Calculated properties

magnesium mercury zinc telluride Mg2Hg2ZnTe5 [No. 119] | HSE06 | calculated direct gap Eg,dir 1.294 eV
HfTiO4 [P4/nmm] | HSE06 | calculated direct gap Eg,dir 2.830 eV
lanthanum zirconium oxide La2Zr2O7 [No. 12], -1.5% biaxial strain parallel to (001) | HSE06 | calculated direct gap Eg,dir 5.865 eV | ΔE vs. the undeformed cell 4.627 meV per atom | mean in-plane normal stress in the tension-positive convention -2.472 GPa
A-type La2O3 | QSGW | calculated direct gap Eg,dir 6.517 eV [observed: La2O3 (C-form, Ia-3): optical gap = 5.6 eV (film, onset of strong absorption, UV absorption edge)]
In5Ga3P4As4 [No. 160] | HSE06 | calculated direct gap Eg,dir 0.733 eV
ZrSiC2 [No. 156], +1.5% biaxial strain in (0001), no Poisson relaxation | revTPSS | calculated direct gap Eg,dir 0.449 eV
copper aluminum fluoride CuAlF4 [No. 215], at 4 gigapascals | GW (G0W0@LDA) | calculated direct gap Eg,dir 4.202 eV
calcium aluminum chloride CaAlCl5 [No. 15] | r2SCAN | calculated direct gap Eg,dir 4.694 eV
LuScGe2O7 [No. 5] | MS1 | calculated direct gap Eg,dir 4.563 eV
magnesium potassium aluminum telluride Mg2KAlTe4 [No. 121] | PBEsol (remark: doubtful: it relaxed to a cell whose proportions differ from the given one's by over 8%) | calculated direct gap Eg,dir 1.458 eV
C3H5N9 [P-1], -1.5% biaxial strain in the (001) plane | HSEsol | calculated direct gap Eg,dir 4.739 eV | directionally averaged hole effective mass (harmonic mean) 5.004 m_0
Rb3KIn4Bi4H4 [No. 160], lattice parameters set to Rb3KIn4Sb4H4 values | PBEsol | calculated direct gap Eg,dir 0.223 eV
cubic CsPbCl3, +0.5% biaxial strain parallel to (001) | vdW-DF-C09 | calculated direct gap Eg,dir 1.918 eV
C3H9ClSi [No. 11], +1.8% shear deformation between [001] and [010] | M08-SO | calculated direct gap Eg,dir 9.113 eV
calcium fluoride CaF2 [No. 225], +1.5% biaxial strain parallel to (110) | HSE03 | calculated direct gap Eg,dir 9.177 eV | directionally averaged hole effective mass (harmonic mean) 1.946 m_0 [observed: unstrained CaF2 (Fm-3m): smallest direct gap = 12.1 eV (far-UV reflectance)]
Ba2CdB2O6 [No. 166] | DD-r2SCANH | calculated direct gap Eg,dir 6.347 eV
BaHfP2O8 [P-3m1] | HSE06 | calculated direct gap Eg,dir 6.388 eV | 50th-percentile optical transition energy 13.30 eV
sodium indium gallium telluride Na2InGaTe4 [No. 38] | sX-LDA | calculated direct gap Eg,dir 0.756 eV
cesium lithium zirconium fluoride CsLiZrF6 [No. 149], -1.5% biaxial strain parallel to (0001) | DSH | calculated direct gap Eg,dir 13.00 eV
Sn2SeTe [No. 8], +0.5% [100] uniaxial strain | B3LYP | calculated direct gap Eg,dir 1.609 eV
tetragonal YNbO4 [I41/a], -2% biaxial strain in the (001) plane | HSE06 | calculated direct gap Eg,dir 5.748 eV | 50th-percentile optical transition energy 9.994 eV [observed: unstrained YNbO4 (monoclinic fergusonite, C2/c): band gap = 4.56 eV (powder, 300 K, diffuse reflectance)]
BaCaAg4Ge2S8 [No. 16] | HSE06 | calculated direct gap Eg,dir 1.456 eV
C2N4O4Te3 [No. 15], at 1.5 gigapascals | HSE06+D3 | calculated direct gap Eg,dir 1.128 eV
K2PtC6N6 [No. 162] | LDA | calculated direct gap Eg,dir 5.744 eV
sodium gold zirconium telluride NaAu3ZrTe4 [No. 111], -3.6% biaxial strain parallel to (100) | mTASK | calculated direct gap Eg,dir 1.295 eV
GaAl7P2As6 [No. 6], -2% biaxial strain parallel to (100) | TASK | calculated direct gap Eg,dir 2.373 eV
potassium strontium zinc sulfide K2SrZn2S4 [No. 12] | evGW@r2SCAN | calculated direct gap Eg,dir 4.472 eV
cadmium mercury zinc selenide CdHgZn2Se4 [No. 6] | GW (G0W0@PBEsol) | calculated direct gap Eg,dir 1.017 eV
CsNa2TaTeSe3 [No. 8] | B3LYP | calculated direct gap Eg,dir 2.928 eV
SbTlF6 [No. 148] | AM05 | calculated direct gap Eg,dir 3.906 eV
CdB2GeO6 [No. 148] | PBEsol | calculated direct gap Eg,dir 3.787 eV
Ga2SeS [No. 8] | HSE06+D3 | calculated direct gap Eg,dir 2.656 eV | GH 13.65 GPa | VRH Young's modulus 33.13 GPa | Voigt-Reuss-Hill Poisson ratio ν_VRH 0.214 | longitudinal wave velocity of the polycrystalline aggregate 2.987 km s⁻¹ | vt (polycrystal) 1.802 km s⁻¹